Simulation summary

formula; symmetry; system; functional; volume [Å³/atom]; experiment
C6H4F4Br2P2; P-1, no. 2; at 3 GPa; LDA; 12.1; -
Mo10B4AsP; I422; -; r2SCAN+D3(BJ); 12.4; -
Rh2Co3; I4/mmm, no. 139; -; MACE-MPA-0 (machine-learned potential); 12.4; -
Ti5NbIr6; Immm, no. 71; -; PBEsol; 14.7; -
α-NiMoO4; C2/m, no. 12; +0.8% biaxial strain in the (100) plane; r2SCAN+rVV10; 12.1; -
BaMnZnF6; P312; -; PBEsol; 16.0; -
Pd3Ni2; C2/c, no. 15; no spin; PBEsol; 13.0; -
gamma-InSe; R3m; -; HSE06+D3; 30.1; -
Ag2SnSbSe4; P2/m, no. 10; -1.2% biaxial strain in the (001) plane; r2SCAN; 23.2; -
fluorite-type PbO2; -; at 1.5 GPa; rSCAN; 12.4; PbO2 (P42/mnm) at ambient pressure: volume 13.88 Å³/atom (diffraction)
BaAuAlF6; P312, no. 149; at 1.5 GPa; HSE06; 16.2; -
CoPt3; I4/mmm; -; r2SCAN; 14.5; CoPt3 (Pm-3m): volume 14.06 Å³/atom (diffraction)